VWC$_{2}$ (space group P$\bar{6}$m2) by DFT-r2SCAN -> magnetic moment per atom 0.00 Bohr magnetons per atom
CoMnPdF$_{6}$ (space group P312), element: Pd by PBEsol+U+V (U and V by linear response) -> maximum local magnetic moment (PBEsol+U+V) 4.21 Bohr magnetons
Zr3Rh2IrSn3 (space group P-62m) by DFT-r2SCAN -> V/N 19.2 Å³ per atom
CuInI$_{4}$ (space group I$\bar{4}$) by DFT-PBE -> density ρ 4.25 g/cc, formation energy with respect to competing phases -31 meV atom⁻¹, cohesion energy 2.27 eV/atom
Cs$_{3}$Mn$_{3}$V$_{4}$O$_{16}$ (space group P$\bar{1}$) by r2SCAN+U -> density ρ 3.89 g/cc, formation energy with respect to competing phases -18 meV atom⁻¹
HfCr$_{2}$B$_{2}$ (space group I4/mmm) by DFT-r2SCAN -> density ρ 9.48 g/cc, formation energy with respect to competing phases 135 meV atom⁻¹, cohesion energy 5.65 eV/atom, electronic DOS g(E$_{F}$) 0.37 per eV per atom
Ca$_{2}$CN (space group C2/m) by DFT-r2SCAN -> density ρ 2.49 g/cc, formation energy with respect to competing phases 39 meV atom⁻¹, cohesion energy 4.82 eV/atom
BaCdH$_{4}$ (space group Cc) by DFT-r2SCAN -> formation energy with respect to competing phases 25 meV atom⁻¹
Rb2Ge3O7 (space group R-3) by DFT-HSE06 -> magnetic moment per atom 0.00 Bohr magnetons per atom
Li2HfN2 (space group P-3m1) by DFT-r2SCAN -> clamped-ion permittivity ε$_{∞}$ computed with the r2SCAN functional 6.43
Mg$_{2}$(CN$_{2}$)Cl$_{2}$ (space group C2/m), spin polarisation off by DFT-r2SCAN -> E$_{form}$ -1.27 eV/atom
Cs$_{2}$NiO$_{3}$ (space group P$\bar{1}$) by r2SCAN+U -> V/N 21.7 Å³ per atom
TaNiGa (space group F$\bar{4}$3m) by r2SCAN+rVV10 -> E$_{form}$ -0.39 eV/atom
La$_{2}$Se$_{3}$ (space group Pnma) by DFT-HSE06 -> calculated min. direct gap 1.32 eV, density ρ 6.08 g/cc, formation energy with respect to competing phases -96 meV atom⁻¹; vs lab value: La2Se3 (I-43d): band gap 2.3 eV; La2Se3 (cubic, I-43d): density 6.15 g/cm³
TlGa2ClF6 (space group Cm) by DFT-HSE06 -> calculated min. direct gap 4.99 eV
Na2PdBr6 (space group C2/m) by r2SCAN+rVV10 -> E$_{form}$ -0.88 eV/atom
NbOCl2 (space group P21/c) by r2SCAN+rVV10 -> V/N 20.1 Å³ per atom
Ca5IrGe2 (space group Fmmm) by DFT-r2SCAN -> magnetic moment per atom 0.00 Bohr magnetons per atom
MgCuIn (space group Pnma) by DFT-r2SCAN -> V/N 18.4 Å³ per atom
Gd$_{3}$CHSe$_{2}$ (space group P6$_{3}$/mmc) by DFT-PBE -> calculated electronic band gap 0.19 eV
orthorhombic GdVO$_{3}$ by DFT-r2SCAN -> V/N 11.5 Å³ per atom
Mg2SnS4 (space group Pnma) by DFT-r2SCAN -> magnetic moment per atom 0.00 Bohr magnetons per atom
NiI$_{2}$ (space group Pnma) by DFT-PBEsol -> frontier d-band width W 1.14 eV, maximum hopping amplitude t$_{max}$ of the frontier d bands 0.171 eV, electronic dimensionality from the connectivity of the dominant hopping integrals 2, spread in frontier d-orbital energies ε$_{d}$ 0.01 eV
TlBa2SbO6 (space group Fm-3m) by DFT-r2SCAN -> density ρ 7.76 g/cc, formation energy with respect to competing phases -56 meV atom⁻¹, cohesion energy 4.68 eV/atom
Li$_{4}$Zr$_{2}$Br$_{9}$Cl$_{3}$ (space group P1) by DFT-HSE06 -> calculated min. direct gap 3.96 eV
BaCuScSe$_{3}$ (space group Cmcm) by r2SCAN+rVV10 -> calculated electronic band gap 0.83 eV
CsKNiAs$_{2}$ (space group Cmcm), temperature: 800 by PET-MAD, by classical dynamics at 300 K -> coefficient of linear thermal expansion (CLTE) at 300 K from MD simulations using a universal machine-learning potential 27.6 ppm/K
Fe$_{6}$O$_{7}$F (space group Cm) by r2SCAN+U -> calculated min. direct gap 1.10 eV
Co$_{4}$N (space group Cmcm) by DFT-PBE -> maximum on-site magnetic moment 1.95 Bohr magnetons, volume magnetization μ$_{0M}$ 1.27 T, modulus of the electron spin polarization P(E$_{F}$) 62 %, energy of the lowest non-ferromagnetic order relative to the ferromagnetic state 48 meV per magnetic atom; vs lab value: Co4N (Pm-3m): ordered moment 1.75 μB (film, for Co, 17 K, polarised neutron reflectivity at 0.5 T)
MgCdI4 (space group R-3m) by vdW-DF3-opt2 -> V/N 34.7 Å³ per atom
CaLa$_{2}$ZrO$_{6}$ (space group P2$_{1}$/c) by r2SCANh -> magnetic moment per atom 0.00 Bohr magnetons per atom
thenardite-type Cd$_{2}$SiO$_{4}$ by r2SCAN+rVV10 -> V/N 12.4 Å³ per atom